DFT results

crystal, space group, case, method, remark, result, expt.
TiMoS4, P-6m2, -1% uniaxial strain along [1-100], rev-vdW-DF2, -, average lateral strain 0.216 %, -
Fe2PtPdNi4, Pmmm, -, PET-OMat-S (machine-learned potential), -, G_Hill 87.14 GPa; Young's modulus (Voigt–Reuss–Hill average) 222.6 GPa, -
Fe6PdNi, P4/mmm, -, LDA, -, magnetic moment 2.09 μB per atom, -
AlGa2In2P5, "C2, #5", Imm2-type ordering, GFN1-xTB (tight binding), -, volume per atom 23.5 Å³/atom, -
PbGe4SiN8, C2/m, -, PBE, -, calculated minimum direct band gap 0.429 eV, -
BaO3Ti, "C222_1, #20", -, PBE, -, reciprocal of the direction-averaged inverse hole effective mass 1.879 m_e, -
MoNi, "R-3m, #166", -, PET-OMat-S (machine-learned potential), -, elastic stiffness constant C11 248.4 GPa; elastic stiffness constant C12 232.6 GPa; elastic stiffness constant C13 118.0 GPa; elastic stiffness constant C33 363.2 GPa; elastic stiffness constant C44 68.50 GPa, -
HfO6Sr2Ti, "Pmm2, #25", -, PBE, -, "crystallographic density D_x 6.177 g cm⁻³; nearest-neighbor distance averaged over all atoms 2.103 angstrom; lattice constant a 4.055 angstrom; b lattice parameter 8.016 angstrom; unit cell dimension c 4.115 angstrom; ⟨d_NN⟩ (Sr site, 8-fold coordination) 2.795 angstrom", -
cubic CaCrO3, -, pressure: 2.5 GPa, PBE, -, volume per atom 10.8 Å³/atom, -
Co5Fe8Ni3, "P2/m, #10", under biaxial strain of +0.8% in the (001) plane, PBEsol, -, average DOS within approximately ±0.4 eV of the Fermi level 0.940 states/eV per atom; spin polarization P close to the Fermi level -66.91 %; maximum local spin moment 2.754 Bohr magnetons, -
LaSnZn, "Ima2, #46", uniaxially strained by +1.6% along [010], PBEsol, -, maximum first-shell bond length around zinc 2.729 angstrom, -
Mo7Ta, "C2/m, #12", pressure: 16 GPa, r2SCAN, -, maximum first-shell bond length around tantalum 2.715 angstrom; relative volume change -5.243 %, -
Al6NbTi, "P4/mmm, #123", -, PET-OMat-S (machine-learned potential), without LO-TO splitting, maximum zone-center phonon frequency (no LO-TO splitting) 350 1/cm, -
As2Sc2Se2Zr, "Pmmm, #47", under biaxial strain of -2% in the (001) plane, LDA, -, volume per atom 20.5 Å³/atom, -
olivine FeLiO4P, -, under biaxial strain of +1% in the (001) plane, LAK, -, maximum local spin moment 3.681 Bohr magnetons, "unstrained FeLiO4P (olivine, orthorhombic, Pnma): ordered moment 4.09 μB (for Fe, quoted from earlier work)"
Br2CsHgI, "P4/mmm, #123", -, r2SCAN, -, average DOS within approximately ±0.2 eV of the Fermi level 0.123 states/eV per atom, -
Sc5AlN6, P-6m2, -, PBEsol, -, incompressibility 174 GPa, -
Al8C3Si3, "C2/m, #12", -, SevenNet-0 (machine-learned potential), doubtful: it relaxed to a cell whose proportions differ from the given one's by over 8%, G_Hill 31.80 GPa; Young's modulus (Voigt–Reuss–Hill average) 84.61 GPa; Poisson's ratio (Voigt–Reuss–Hill average) 0.330; polycrystalline P-wave velocity 6.979 km s⁻¹; transverse wave speed c_T in a polycrystalline solid 3.513 km s⁻¹; Θ_D (elastic) 470.6 K, -
GeO2Pb, "Cm, #8", pressure: 2 GPa, rev-vdW-DF2, -, lattice constant a 4.903 angstrom; b lattice parameter 4.797 angstrom; unit cell dimension c 11.20 angstrom; crystallographic density D_x 7.870 g cm⁻³; nearest-neighbor distance averaged over all atoms 2.005 angstrom, -
CdCl4Zn, -, ultrathin sheet, HSE06, -, calculated minimum direct band gap 5.685 eV, -
InAlO3, C2/m, -, HSE06@PBE, -, calculated bandgap energy 4.00 eV, -
O2PbSr, "P4/mmm, #123", -, PBEsol, -, volume per atom 17.1 Å³/atom, -
GeSi3O8, P3, -0.5% biaxial strain in the (0001) plane, PBEsol, -, reciprocal of the direction-averaged inverse hole effective mass 1.780 m_e, -
CoPd3Cu2Sn6, P-3m1, -, r2SCAN, "doubtful: the average over energy may be far from the value at the Fermi level itself, and can even change the other way", average DOS within approximately ±0.4 eV of the Fermi level 0.482 states/eV per atom, -